First-principles data

At the G₀W₀@r2SCAN, with the vacuum from r2SCAN level, the (11-20) surface of β-Ge3N4 (P63/m) shows a G₀W₀ ionisation potential (IP) of 7.50 eV and a G0W0 electron affinity of 3.49 eV.
Experiment gives SrO (cubic, Fm-3m) a shear modulus of 59 GPa (polycrystal, 293 K) and a Young's modulus of 143 GPa (293 K, polycrystal average from single-crystal data). At the DFT (r2SCAN) level, B2 SrO shows a G-modulus of 34 GPa and a modulus of elasticity in tension of 92 GPa.
At the hybrid DFT (HSE06) level, BaZn2O3 (Immm) shows a phonon thermal conductivity along a at 300 K from the BTE with HSE06 force constants of 4.08 W m⁻¹ K⁻¹, a lattice thermal conductivity along the b axis at 300 K from the Boltzmann transport equation with HSE06 of 3.70 W m⁻¹ K⁻¹, a lattice thermal cond. κ_latt ∥ c (T = 300 K, HSE06, Boltzmann eq.) of 3.76 W m⁻¹ K⁻¹, a phonon MFP at 50% of cumulative κL at 300 K from the HSE06 Boltzmann transport equation of 18.6 nm, an isotopically pure mean κL at 300 K (HSE06, BTE) of 3.87 W m⁻¹ K⁻¹ and a proportion of heat-carrying phonon scattering due to 4-phonon interactions at 300 K (Peierls-Boltzmann equation, HSE06 hybrid functional) of 9.0 %.
According to r2SCAN+rVV10, Hf2Te3 (P6_3/mmc, No. 194) has a crystal density of 8.50 g/cc, a ΔE vs. competing phases of 83 meV atom⁻¹, an E_coh per atom of 5.01 eV/atom and a DOS(EF) of 0.19 per eV per atom.
At the r2SCAN with the gap of HSE06, with independent particles level, ordered Cd0.8Zn0.2Se (R3m, No. 160) shows a largest principal refractive index at 1550 nm of 2.53.
According to r2SCAN+rVV10, FeGa2Se4 (P-3m1, No. 164) has a crystal density of 5.23 g/cc, a ΔE vs. competing phases of 30 meV atom⁻¹ and an E_coh per atom of 3.69 eV/atom.
According to TASK, NaNbO3 (R3c) has a theoretical direct–fundamental bandgap difference (TASK) of 0.00 eV.
At the r2SCAN+DMFT at 600 K with a fixed double counting level, CuIrO4 (Cmmm, No. 65) (double counting: fixed, bands: r2scan, kelvin: 600) shows a change in resistivity ρ on lowering the assumed scattering rate from Γ to Γ/10 of 76 %.
According to PET-MAD scaled to r2SCAN+rVV10, in a cluster expansion on structures that the potential relaxed and DFT didn't, CuGa3As2Se2 (P-4m2) (pair: Cu Ga) (remark: or higher) has an onset temperature of the fully disordered phase (DFT-scaled ML-potential cluster expansion) of 4000 K.
According to DFT (r2SCAN), HfZr2Se6 (P-3m1) has a clamped-ion permittivity ε∞ computed with the r2SCAN functional of 10.28.
According to DFT (r2SCAN), TiVAl2 (P4/mmm, No. 123) has a bulk modulus of 114 GPa.
At the r2SCAN with the coupling to phonons level, La3Pd4Zn4 (Immm) shows a Sommerfeld coefficient γ (r2SCAN, SOC-corrected where applicable) of 18.74 mJ/(mol K²).
According to DFT (r2SCAN), ilmenite-type MgGeO3 (R-3) has a clamped-ion permittivity ε∞ computed with the r2SCAN functional of 3.38.
At the DFT (r2SCAN) level, a (201) slab of SmCuSb2 (P4/nmm, No. 129) shows a surface energy γ of 0.87 J m-2.
According to DFT (r2SCAN), ScMo (P4/nmm, No. 129) has a line resistivity at 8 nm linewidth and 300 K (square cross-section, r2SCAN with any spin-orbit coupling correction) of 28.1 μΩ cm, an electron transport relaxation time τtr at 300 K (Drude model, r2SCAN, incl. any SOC correction) of 17.3 fs, a Ziman resistivity ρe-ph at T = 77 K of 2.42 μΩ cm, a r²SCAN intraband plasma frequency with spin-orbit coupling correction, if any of 3.86 eV, a (1/ρ)(dρ/dT) of the phonon-limited resistivity at 300 K in r2SCAN with any SOC correction of 0.374 % per K and a maximum-to-minimum directional resistivity ratio from r2SCAN with any spin-orbit coupling correction of 2.77.
At the r2SCAN+rVV10 level, BaMg2S3 (Cmcm, No. 63) shows a formation energy per atom of -1.88 eV/atom.
According to Kwant, on bands from HSE06 with spin-orbit coupling, FeSi4P4 (P1, No. 1) (remark: for an indirect gap, without phonons) has a J_tunnel at 0.3 V reverse bias of -3.9 log₁₀ of A/cm².
According to r2SCAN+U with the gap of HSE06, with independent particles, Sr4MnTi3O12 (Im-3m, No. 229) has a k_film(248 nm) of 0.97 and a 248 nm refractive index (RI) of the film of 2.75.
At the r2SCAN+rVV10 level, PdTeI (P4_2/mmc, No. 131) shows a bulk modulus of 32 GPa.
At the r2SCAN+rVV10 level, Y2GeAs (Cmcm, No. 63) shows a bulk modulus of 83 GPa.
According to hybrid DFT (HSE06), ordered AgAlTe0.5Se1.5 (C2, No. 5) has a theoretical band gap Eg of 2.20 eV.
At the DFT (r2SCAN) level, La4Sn2Sb (I-42d) shows a bulk modulus of 51 GPa.
At the Ziman's formula (on r2SCAN's electron-phonon coupling, with PBEsol's spin-orbit correction) level, La3SbO (Pm-3m) shows a (1/ρ)(dρ/dT) of the phonon-limited resistivity at 300 K in r2SCAN with any SOC correction of 0.348 % per K.
In the lab, Mg0.5Cd0.5CO3 (R-3) shows a volume of 10.30 Å³/atom (diffraction). According to r2SCAN+rVV10, cadmium dolomite (Mg0.5Cd0.5CO3) has a mean atomic volume of 10.2 A^3/atom.